DFT results

We ran PBEsol on Ti4O7 (P-1) and found that its volume is 10.4 Å³/atom. Experimentally, it has a volume of 10.56 Å³/atom (diffraction).

We ran r2SCAN, corrected for spin-orbit coupling on Cs2AgBiBr6 (Fm-3m) and found that its formation energy is -1.27 eV/atom.

We ran LDA on rock-salt KF and found that its lattice constant a is 5.163 Å. Experimentally, it has a = 5.33 Å.

When rock-salt CaS (Fm-3m) is calculated with rVV10, the computed least direct gap is 3.12 eV. Measurements on CaS (Fm-3m) find a smallest direct gap of 5.34 eV (NaCl structure, 2 K, at X).

We ran LDA on otavite (CdCO3) and found that its elastic constant C33 is 113 GPa, its elastic constant C44 is 39.4 GPa and its elastic constant C66 is 49.4 GPa.

When orthorhombic Li2GeO3 (#36) is calculated with RPBE (remark: the highest polar mode's), the TO phonon at Γ is 750 cm⁻¹.

We ran PBE on orthorhombic Tl2Cu2SnS4 (#72) and found that its volume is 23.8 Å³/atom. Experimentally, it has a volume of 22.58 Å³/atom (175 K, diffraction).

We ran CAM-B3LYP on monoclinic GeP (#12) (r2SCAN+rVV10 optimized structure) and found that its computed band gap is 3.61 eV. As measured, it has a band gap of 0.9 eV.

When honeycomb Li2IrO3 is calculated with HSEsol, the computed band gap is 1.21 eV. In experiments on Li2IrO3 (C2/m), the band gap is 0.34 eV (optical conductivity onset).

We ran r2SCAN+rVV10, corrected for spin-orbit coupling on orthorhombic Nd2Te3 (#62) and found that its formation energy is -1.73 eV/atom. In the lab, Nd2Te3 (phase not stated) shows a formation enthalpy of -190 kcal/mol, or -1.65 eV/atom (298 K).

We ran r2SCAN0 on spinel CdIn2S4 and found that its electronic permittivity is 5.75. Experiment gives CdIn2S4 (Fd-3m) an electronic permittivity of 6.5.

When defect chalcopyrite ZnGa2Se4 (using the r²SCAN-relaxed structure) is calculated with evGW0, the computed least direct gap is 3.04 eV. As measured, it has a band gap of 2.2 eV (defect chalcopyrite, 298 K, approximate).

When B2 CsCl is calculated with vdW-DF3-opt2, the bulk modulus is 20 GPa. In experiments on it, the bulk modulus is 18.27 GPa (cesium chloride, single crystal, from stiffness constants).

We ran r2SCANh on orthorhombic YFeO3 and found that its computed least direct gap is 3.07 eV. When it is measured, the band gap is 2.6 eV.

When AgCd2GaS4 (Pmn21) is calculated with r2SCAN, the formation energy is -0.72 eV/atom.

When spinel CoCr2O4 (#227) is calculated with vdW-DF3-opt2, the formation energy is -1.80 eV/atom. Measurements on it find a formation enthalpy of -1430 kJ/mol (298 K, thermochemical tables).

When monoclinic ErCl3 (#12) is calculated with PBE, the volume is 35.2 Å³/atom.

When monoclinic Li2In2GeSe6 (#9) is calculated with HSE06, the computed band gap is 2.18 eV. Experimentally, it has a band gap of 2.3 eV.

We ran rev-vdW-DF2 on monoclinic LiN3 (#12) and found that its lattice constant a is 5.538 Å, its lattice constant b is 3.290 Å, its lattice constant c is 4.868 Å and its cell angle β is 104.87 degrees. Measurements on it find a = 5.627, b = 3.319, c = 4.979 Å (on the paper's own axes).

When scheelite SrWO4 (I41/a) is calculated with revPBE (remark: the highest of several in any direction), the LO phonon at Γ is 863 cm⁻¹.

When Heusler Mn2VAl (#225) is calculated with r2SCAN, the cohesive energy is 4.03 eV per atom.

We ran r2SCANh on rhombohedral AgTaO3 (#161) (using the r²SCAN-relaxed structure) and found that its computed least direct gap is 3.27 eV.

We ran PBE0 on Bi2O2Se (I4/mmm) and found that its volume is 18.4 Å³/atom. Experimentally, it has a volume of 18.49 Å³/atom (diffraction).

We ran r2SCAN on thenardite-type Cd2SiO4 and found that its elastic constant C33 is 288 GPa, its elastic constant C44 is 24.4 GPa and its elastic constant C66 is 42.4 GPa.

When delta-Y2S3 (P21/m) is calculated with r2SCANh, the computed least direct gap is 2.45 eV. Measurements on it find a band gap of 2.58 eV (monoclinic).

When orthorhombic LuSi (#63) is calculated with AM05, the formation energy is -0.87 eV/atom.

When CsBi3Se5 (Pnma) is calculated with vdW-DF2, the lattice constant a is 23.287 Å, the lattice constant b is 4.344 Å and the lattice constant c is 12.969 Å. Experiment gives it a = 22.74, b = 4.171, c = 12.472 Å (293 K, diffraction, on the paper's own axes).

When cubic LuN (#225) is calculated with PBEsol, the formation energy is -1.93 eV/atom. In the lab, it shows a formation enthalpy of -339 kJ/mol (rock salt).

We ran PBE on orthorhombic ZnSeO3 (#61) and found that its formation energy is -1.07 eV/atom. Measurements on ZnSeO3 (β) find a formation enthalpy of -652.7 kJ/mol, or -1.353 eV/atom (single crystal, 298.15 K, solution calorimetry).

We ran PBE on rock-salt EuS and found that its spin moment of Eu is 6.72 μB.

We ran G0W0 and the Bethe-Salpeter equation, for the lowest exciton, which may be dark or indirect on monoclinic P2Se5 (#14) (r2SCAN+rVV10 optimized structure) and found that its computed optical gap is 1.96 eV.

We ran BEEF-vdW on hexagonal ZrCl3 (#193) and found that its spin moment of Zr is 0.00 μB.